vdW-DF2 run on zircon-type O4ScV (#141) (remark: without LO-TO splitting) finished: top zone-centre optical mode = 871 cm-1 [lab value: highest zone-centre phonon 914.2 cm⁻¹ (powder, Raman)]
DFT (r2SCAN) run on GaInO4Zn (#160), at p = 10 GPa (remark: without LO-TO splitting) finished: top zone-centre optical mode = 698 cm-1
DFT (PBEsol) run on CuGe2P3 (#44) finished: V/N = 19.0 Å³ per atom
DFT (PBEsol) run on ScAg2GaS4 (I-4) finished: θD from elastic constants = 211.4 K
hybrid DFT (HSE06) run on CoDySi (#129) finished: theoretical VBM–CBM gap = 0.00 eV
PET-OMAD-S (machine-learned potential) run on Ag2Cl6NaSc (#146), +0.75% (0001) biaxial strain finished: V/N = 23.4 Å³ per atom
DFT (r2SCAN) run on Si8TaW3 (#123) finished: basal-plane ρe-ph at room temperature = 15.74 uOhm cm, 300 K lattice-scattering resistivity along c = 35.54 uOhm cm, λe-ph = 0.198, conduction-electron mean free path at room temperature = 18.04 nm
DFT (PBEsol) run on Cl2MnZn (#12) finished: bulk modulus B0 = 11 GPa
DFT (PBEsol) run on CdNiPtZn (#119) finished: lowest optical phonon frequency at Γ (imaginary shown as negative) = 136.7 cm-1, basal-plane ρe-ph at room temperature = 6.578 uOhm cm, 300 K lattice-scattering resistivity along c = 3.301 uOhm cm, λe-ph = 0.167, conduction-electron mean free path at room temperature = 21.77 nm
GW (G0W0 from r²SCAN) run on ClFeNaO6 (#149) finished: theoretical VBM–CBM gap = 1.74 eV
rVV10 run on HfZrSnS6 (R3), at 0.5 GPa finished: theoretical VBM–CBM gap = 0.25 eV
OFR2 run on CHf2S (#166) (remark: doubtful: it includes the strain energy of another functional's geometry) finished: formation enthalpy = -1.42 eV/atom
OFR2 run on CsVOBrCl3 (P1), +1% biaxial strain in the (100) plane finished: E(ε) − E(0) = 0.168 meV atom⁻¹, mean in-plane normal stress in the tension-positive convention = 0.160 GPa
DFT (PBEsol) run on Ga3Sn (Pm-3m) finished: formation enthalpy = 0.03 eV/atom
hybrid DFT (HSE06) run on CdIn4P4Se (R3m), +3.6% shear strain between [1-100] and [11-20] finished: theoretical lowest direct band-gap energy E_dir = 1.101 eV, E(ε) − E(0) = 3.718 meV atom⁻¹, stress in shear = 1.258 GPa
DFT (PBEsol) run on chalcopyrite N2SnZn, +1% equibiaxial strain in (001), other strain components zero (remark: without LO-TO splitting) finished: top zone-centre optical mode = 625 cm-1
hybrid DFT (HSE06) run on F4SbTl (#5), same cell size and shape as TlAsF4 finished: theoretical lowest direct band-gap energy E_dir = 4.868 eV
DFT (r2SCAN) run on InMgS4SnTl (#23) finished: V/N = 25.4 Å³ per atom
DFT (LDA) run on Ag6AlGa3Sr2 (#187) (remark: doubtful: it includes the strain energy of another functional's geometry) finished: enthalpy of mixing ΔH_mix from the P6/mmm end members SrAg3Ga2 and SrAg3Al2 = 0.074 meV atom⁻¹
DFT (PBEsol) run on Hf3ZrSn2 (P-4m2), -1% biaxial strain in the (001) plane finished: electronic density of states near the Fermi level (within about 0.2 eV) = 0.652 states/eV per atom, E(ε) − E(0) = 2.304 meV atom⁻¹, mean in-plane normal stress in the tension-positive convention = -1.570 GPa
r²SCAN+D4 run on LiNaO4SiSr (#82) finished: theoretical lowest direct band-gap energy E_dir = 5.834 eV
PET-OMat-S (machine-learned potential) run on BSi (#160) finished: V/N = 10.3 Å³ per atom
optB88-vdW run on AuCsTe2Zn (#67) finished: harmonic mean of the directional hole effective masses = 0.526 m0
rVV10 run on MoS2Se6Ti2W (#25) finished: electronic density of states near the Fermi level (within about 0.4 eV) = 0.583 states/eV per atom
DFT (PBEsol) run on AcNa2ScSe4 (#10) (remark: without LO-TO splitting) finished: top zone-centre optical mode = 231 cm-1
DFT (r2SCAN) run on AlCu7 (#187) (remark: doubtful) finished: electronic density of states near the Fermi level (within about 0.2 eV) = 0.225 states/eV per atom
DFT (PBEsol) run on MoN6W2 (#21) (remark: doubtful: two programs disagree under PBEsol) finished: harmonic mean of the directional hole effective masses = 0.692 m0
vdW-DF2 run on InN5Sc2Y2 (#160) finished: formation enthalpy = -1.43 eV/atom
DFT (r2SCAN) run on Al3Cu2Mn (#65) finished: electronic density of states near the Fermi level (within about 0.4 eV) = 0.321 states/eV per atom, highest zone-center phonon frequency of the computed cell = 352.6 cm-1, largest local spin magnetic moment μ_spin = 2.651 μB
DFT (LDA) run on Cs2GeP2 (#72), -1.2% (100) biaxial strain finished: V/N = 31.3 Å³ per atom
hybrid DFT (HSE06) run on PdSi2 (#140) finished: lowest optical phonon frequency at Γ (imaginary shown as negative) = 81.44 cm-1
PET-OMat-S (machine-learned potential) run on Al2MgTe4 (#82) finished: bulk modulus B0 = 26 GPa